r2SCAN+rVV10 gives the (103) face of Sc₅Sb₄Se in #71 a work function Φ of 4.09 eV.
hybrid DFT (HSE06) gives stannite Cu2HgGeTe4 in I-42m a HSE06 conduction-band complexity factor of 1.8, a HSE06 electron effective mass along the lightest direction of 0.17 m0, a me* (HSE06, heaviest direction) of 0.19 m0, a minimum same-k energy spacing from the lowest conduction band to the next near the conduction band minimum in HSE06 of 1.53 eV, an assured Fermi surface complexity factor for electrons from HSE06 of 0.9 and an assured conduction-band density of states effective mass at the HSE06 level of 0.10 m0.
DFT (r2SCAN) predicts that Au₆Mg₈Li in #148 has a net magnetization of 0.00 μ_B/atom.
hybrid DFT (HSE06) gives La₂GeH₂ in #139 a ρ of 6.12 g/cm^3 and a formation energy with respect to competing phases of 47 meV atom⁻¹.
r2SCAN+U predicts that the (010) face of FeMgCaNaSi₄O₁₂ in #5 (remark: may be polar) has a specific surface energy of 1.33 J/m2.
DD-RSH-CAM with spin-orbit coupling gives zinc chloride in #122 a computed DD-RSH-CAM minimum direct gap minus fundamental gap of 0.00 eV.
DFT (PBEsol) gives SnZrO₄ in #65 a net magnetization of 0.00 μ_B/atom.
the bands' velocities (r2SCAN, with PBEsol's spin-orbit correction) gives Sc₄AsTe₃ in #164 (spin-orbit: if heavy) a r2SCAN plasma frequency of 2.72 eV.
r2SCAN+rVV10 gives ErNa₂KI₆ in #5 a maximum thickness-extensional electromechanical coupling k_t² of 0.4 %, a highest longitudinal piezoelectric charge constant of 3.5 pC/N, a maximum longitudinal piezoelectric constant e33 of 0.08 C/m², a max. clamped-film piezoelectric constant e31,f of 0.08 C/m², a largest g33 over all crystal orientations of 62.8 mV m/N and a maximum piezoelectric energy-harvesting FOM (e31,f)²/(ε_0ε_r) of 0.1 GPa.
r2SCAN, with a whole hole gives bismuth metasilicate in #36 (element: O, hole: whole) a first inflection point of the O K-edge with a full core hole of 532.1 eV, a position of the first O K-edge XANES peak (full core hole) of 532.7 eV, a σ_abs at the first O K-edge XAS peak (FCH) of 1.065 Mb and a photon energy of the most intense O 1s NEXAFS resonance with a full core hole of 532.7 eV.
a fit to the RPA's screening (on r2SCAN's bands) gives AlInSeS₂ in #36 a range-separation parameter of 1.21 Å⁻¹.
r2SCAN, with independent particles predicts that Sn₃Ca₇N₂ in #65 has an imaginary refractive index k of the film at 193 nm of 1.58, a thin-film refractive index (n) at λ = 193 nm of 0.94 and a thickness for OD 3 at 193 nm of 72 nm.
harmonic phonons in HSE06 (with PBEsol+U's Born charges) predicts that VY₃O₆ in #36 (element: O) has a lowest ω_opt(Γ) from HSE06 (< 0 if imaginary) of 91 1/cm, a highest zone-centre mode wavenumber from HSE06 neglecting LO/TO splitting of 685 1/cm, a phonon ω_min over cell-doubling q (HSE06, < 0 if imaginary) of 49 1/cm, a HSE06 most negative phonon frequency (0 if no imaginary modes) of 0 1/cm, a maximum phonon frequency (HSE06) of 700 1/cm and a ⟨ωph⟩ (HSE06) of 331 1/cm.
HSE06, with r2SCAN's spin-orbit correction predicts that monazite lanthanum phosphate has a computed bandgap of the photodiode absorber of 7.46 eV.
HSE06+D3 predicts that arsenic trisulfide in #14 has a computed VBM–CBM gap of 2.51 eV. In experiments on As2S3 (P21/c), the band gap is 2.7 eV (monoclinic alpha (orpiment), optical absorption).
Meep, on r2SCAN with the gap of HSE06 predicts that Ac5Ir2O12 in C2/m has a 365 nm extinction ratio as a wire-grid polarizer of 4.4 dB and a transmission of the wire grid at 365 nm of 82 %.
isotropic Eliashberg theory in r2SCAN predicts that Ag₅RhMg₆ in #71 has a superconducting critical temperature Tc (isotropic Migdal–Eliashberg, r2SCAN, with any spin–orbit coupling correction) of 0.0 K.
DFT (r2SCAN) predicts that W₂Y₂O₇ in #160 has a largest site-resolved magnetic moment of 1.02 μ_B, a magnetisation μ0M of 0.00 T, an unsigned degree of spin polarisation at EF of 0.00 % and an energy of the lowest non-ferromagnetic order relative to the ferromagnetic state of -12 meV per magnetic atom.
r2SCAN, for one domain at 0 K gives ZnTe in F-43m a magnitude of the longitudinal piezoelectric coefficient d33 along c of 0.0 pC/N.
DFT (r2SCAN) gives D022-Ga₃Ti a mean atomic volume of 15.4 Å^3/atom. In experiments on it, the volume is 15.75 Å³/atom (diffraction).
r2SCAN+U gives Cu₆GdO₈I in #225 a formation energy from the elements of -1.20 eV atom⁻¹.
an index that was given by hand gives SnInLi₅ in #160 (gap: HSE06) (remark: with an index that was given by hand) a mask ΔBF between two pitches of 9.8 nm, a thickness for OD 3 at 193 nm of 63 nm, a photomask dense-line image contrast of 94.2 %, a thin-film refractive index (n) at λ = 193 nm of 1.30 and an imaginary refractive index k of the film at 193 nm of 1.76.
HSEsol gives InAl3Sb4 in P-43m a net magnetization of 0.00 μ_B/atom.
r2SCAN, from the optical spectrum gives Ir₅NiMg₂B₂ in #127 a ħω_p (Drude) of 4.18 eV.
r2SCAN with the gap of HSE06, with independent particles predicts that ilmenite-type manganese metastannate has an imaginary refractive index k of the film at 365 nm of 0.06 and a thin-film refractive index (n) at λ = 365 nm of 2.13.
phonons alone in r2SCAN, at 300 K predicts that Ti₂SiN in #194 has a r2SCAN electron mean free path at room temperature, including any spin-orbit correction of 10.4 nm and an intrinsic (phonon-limited) resistivity ρ at room temperature of 13.00 micro-ohm cm.
DFT (r2SCAN) gives Cu₃PdLa₂ in #44 a formation energy from the elements of -0.38 eV atom⁻¹.
r2SCAN+rVV10 gives Be2Sn2AsP3 in C2 a mean atomic volume of 20.3 Å^3/atom.
DFT (r2SCAN) gives GaMg₂SbN₄ in #31 a lattice thermal conductivity along the most conductive direction at room temperature (BTE, r2SCAN) of 76.09 W/m-K.
hybrid DFT (HSE06) predicts that BeYNdCaO₅ in #33 (temperature: 300) has a BTE-predicted c-direction phonon thermal conductivity κph at room temperature in HSE06 of 3.91 W/m-K.
Boltzmann equation in r2SCAN+U gives Sn₂MnZnO₆ in #146 (remark: without scattering by spins) a r2SCAN+U Boltzmann-transport phonon thermal conductivity anisotropy factor (highest/lowest direction) at room temperature of 1.35, a κ_lat along the lowest-conductivity axis (T = 300 K, BTE, r²SCAN+U) of 4.98 W/m-K and an average κ_lat (r2SCAN+U, 300 K) of 6.13 W/m-K.
DFT (r2SCAN) gives Sc₂La₂O₅ in #74 a computed VBM–CBM gap of 0.00 eV.